First-principles data

MnPd5Bi (space group P4/mmm) (FM configuration) was studied in r²SCAN, where its atomic volume equals 17.3 Å^3/atom. Within PET-OMat-S (machine-learned potential), In2AlGaS4 (space group C2) is found to have an atomic volume of 26.3 Å^3/atom. Within GGA-PBEsol, MgZnSe2 (space group P3m1) (+1.5% uniaxial strain along [0001]) is found to have an atomic volume of 24.4 Å^3/atom. CaCu2O3 (space group Pmmn) (-3% [100] uniaxial strain) was studied in r²SCAN, where its atomic volume equals 12.1 Å^3/atom. Within optPBE-vdW, Co4Al3Si (space group P4/mmm) is found to have an atomic volume of 11.5 Å^3/atom. Within rev-vdW-DF2, Mo3S4Se2 (space group Cm) (external pressure of 4 GPa) is found to have an atomic volume of 17.4 Å^3/atom. C4H14Br2CoN2O6 (space group P21/c) was studied in GGA-PBEsol, where its atomic volume equals 10.7 Å^3/atom. Within SevenNet-0 (machine-learned potential), Cu3AuIn5Sn3 (space group Cm) is found to have an atomic volume of 22.9 Å^3/atom. Within GGA-PBEsol, CuScTe2 (space group I-42d) is found to have an atomic volume of 29.4 Å^3/atom. Cs2WCl4I2 (space group I4/mmm) was studied in r²SCAN, where its atomic volume equals 35.0 Å^3/atom. Zr5TaSi4 (space group P4/m) was studied in r²SCAN, where its atomic volume equals 18.2 Å^3/atom. BaSiF (space group R-3m) was studied in PET-MAD-S 1.6 (machine-learned potential), where its atomic volume equals 22.9 Å^3/atom. Within PET-MAD-S 1.6 (machine-learned potential), ZrMoSn2S8 (space group C2/m) (+1.2% [100] uniaxial strain) is found to have an atomic volume of 23.4 Å^3/atom. Within r²SCAN, Hg3ZnSTe3 (space group R3m) is found to have an atomic volume of 31.1 Å^3/atom. Within LDA, CsRbNaYCl6 (space group F-43m) is found to have an atomic volume of 27.8 Å^3/atom. Within MACE-MPA-0 (machine-learned potential), Ti3FeAl4 (space group P4/mmm) is found to have an atomic volume of 15.1 Å^3/atom. BeZnSeTe (space group P222_1) was studied in r²SCAN, where its atomic volume equals 22.6 Å^3/atom. Within BEEF-vdW, PtCu3Al6 (space group P3m1) (+2.4% biaxial strain in the (0001) plane) is found to have an atomic volume of 16.1 Å^3/atom. ScTiTaO6 (space group P-31c) was studied in SevenNet-0 (machine-learned potential), where its atomic volume equals 11.7 Å^3/atom. SiCl2F3I (space group Cmce) (external pressure of 0.5 GPa) was studied in r2SCAN+D3(BJ), where its atomic volume equals 21.7 Å^3/atom. Within PET-OMat-S (machine-learned potential), LiScPdGe (space group P-43m) is found to have an atomic volume of 16.6 Å^3/atom. Within GGA-PBEsol, K2CeAg2S4 (space group C2/m) (-1.5% [001] uniaxial strain) is found to have an atomic volume of 23.4 Å^3/atom. RhCu3Ag2 (space group Amm2) was studied in PET-OMat-S (machine-learned potential), where its atomic volume equals 14.2 Å^3/atom. Np (space group P4/nmm) (+1% (001) biaxial strain) was studied in HSE, where its atomic volume equals 18.0 Å^3/atom. Measurements on unstrained Np (Pnma) find a volume of 19.22 Å³/atom (diffraction).